Crystal; Symmetry; System; measured; Functional; Remark; Result
platinum(IV) selenide (PtSe2); -; 2D form, in-plane uniaxial ε = -2.4%, ⊥ shortest lattice translation; -; DFT (PBEsol); doubtful; conduction-band effective mass 0.27 mₑ
TaNbO5; No. 26; biaxially strained by -2.25% in the (001) plane, cell otherwise fixed; -; r2SCAN meta-GGA; doubtful: a control may not isolate what it is meant to, or may not be quite as described; conduction-band effective mass 0.77 mₑ
Ga2S2Te; I41md; +1.6% biaxial strain in the (001) plane; -; DFT-LDA; -; conduction-band effective mass 0.39 mₑ
Sn2SSe; -; sheet; -; HSE06@PBE; -; EA 3.19 eV
Be3MnAu3Ag; R3; -; -; DFT (PBEsol); -; net magnetization 0.00 μB per atom
In4Ga4SSe7; No. 156; biaxially strained by +1.5% in the (0001) plane, cell otherwise fixed; -; PBE+D3(BJ); doubtful: the gap is so narrow that the bands may be inverted; conduction-band effective mass 0.09 mₑ
WReSSe3; No. 156; -; -; r2SCAN+rVV10; -; net magnetization 0.15 μB per atom
InGa2AlS4; P3m1; on the lattice of InGa2AlSe4; -; r2SCAN meta-GGA; -; computed smallest direct gap 1.236 eV
Mg2Al5; No. 12; cell parameters taken from In2Al5; -; DFT (PBEsol); -; average DOS within approximately ±0.2 eV of the Fermi level 0.443 states/eV per atom
hessite (disilver telluride); -; -; bulk modulus 66.48 GPa (monoclinic beta-Ag2Te, powder, 300 K, high-pressure XRD); PET-OMAD-S (machine-learned potential); -; compression modulus 66 GPa
Co3NiTi4; Im-3m; -; -; PET-OMat-S (machine-learned potential); -; "Hill shear modulus 38.38 GPa; Young's modulus (Voigt–Reuss–Hill average) 106.2 GPa; C11 179.2 GPa; C12 136.9 GPa; C44 57.19 GPa; Hill-averaged Poisson ratio 0.383"
GeSi2C3; No. 119; -; -; DFT (PBEsol); -; min. optical phonon freq. at Γ (imag. as negative) 234.4 cm-1
W3MoS5Se3; Pm; at 8 GPa; -; rev-vdW-DF2; -; mean atomic volume 17.0 Å³/atom
Li8WO6; R-3; -1.5% biaxial strain in the (0001) plane; -; DFT (PBEsol); -; "cell length a 5.289 Å; cell length c 15.47 Å; density ρ 4.457 g/cm3; avg. NN distance r_NN 1.892 Å; minimum first-shell distance around Li 1.838 Å; longest Li–neighbour distance in the first coordination sphere 2.535 Å"
AgH2N; No. 82; -; -; HSE06 hybrid DFT; -; computed smallest direct gap 1.177 eV
W4Se7Te; Cm; +0.8% uniaxial strain along [010]; -; PBE+D3(BJ); -; "hole effective mass m_h* harmonically averaged over directions 0.885 mₑ; E_strain 0.705 meV/atom; uniaxial stress (tension positive) 1.424 GPa"
YGaO3; No. 148; ordered R-3 structure with 71% unlike-atom pairs; -; r2SCAN meta-GGA; -; computed band gap E_g 4.74 eV
cotunnite-type calcium difluoride; -; under uniaxial strain of -2% in the [010] direction; "CaF2 (Pnma): a = 6.018, b = 3.614, c = 7.023 Å (single crystal, single-crystal X-ray diffraction, on the paper's own axes); unstrained CaF2 (cubic, Fm-3m): density 3.18 g/cm³ (293 K)"; r2SCAN meta-GGA; -; "cell length a 5.965 Å; b 3.493 Å; cell length c 7.035 Å; density ρ 3.538 g/cm3; avg. NN distance r_NN 2.320 Å; minimum first-shell distance around Ca 2.280 Å"
ordered Ti0.25Zr0.75O2; No. 139; P = 6 GPa; -; HSE06 hybrid DFT; -; computed band gap E_g 3.39 eV
cubic lead(II) titanate; No. 221; optimized from Pm-3m input geometry; -; SCAN; -; computed band gap E_g 2.02 eV
BiTaSe4; No. 65; -; -; rSCAN; doubtful: it includes the strain energy of another functional's geometry; E_f -0.44 eV atom⁻¹
TaWN2; No. 156; ε_biax = +1.6% in the (0001) plane; -; LDA (VWN); -; computed band gap E_g 0.00 eV
ordered Sn1.5Ge3.5C; No. 8; -; -; optB86b-vdW; -; E_f 0.45 eV atom⁻¹
ordered SnS1.25Se0.75; No. 8; P = 4 GPa; SnS1.25Se0.75 (alloy, P-3m1) at ambient pressure: optical gap 1.71 eV (300 K, piezoreflectance); HSEsol; -; computed smallest direct gap 1.132 eV